DFT results

When AgLiTaNbO6 [R3] (-1% uniaxial strain along [0001]) is calculated with PBE0@PBE, the theoretical energy band gap is 5.00 eV.
When BaS3Ti [#38] is calculated with SCAN, the theoretical minimum direct energy gap is 1.053 eV. When BaS3Ti (hexagonal, P63cm) is measured, the band gap is 0.3 eV (approximate value).
We ran DFT-PBE on Sc4GeAlC2 [P-6m2] (+1.5% uniaxial strain along [0001]) and found that its V/N is 17.4 Å³ per atom.
When Ge2ZrTiO6 [Fm-3m] is calculated with DFT-PBE, the V/N is 12.8 Å³ per atom.
When alpha-cristobalite GeO2 [P41212] is calculated with DFT-PBEsol, the V/N is 14.9 Å³ per atom. When GeO2 (P42/mnm) is measured, the volume is 9.23 Å³/atom (diffraction).
We ran PBE+D3(BJ) on C2GeSn3 [#156] and found that its V/N is 20.1 Å³ per atom.
When CdSnO2 [P4mm] is calculated with PBE+D3(BJ), the hole effective mass (harmonic mean over directions) is 0.749 mₑ.
We ran DFT-PBE on InBAl2N4 [Pm] and found that its ⟨d_NN⟩ (B site, 4-fold coordination) is 1.712 Å.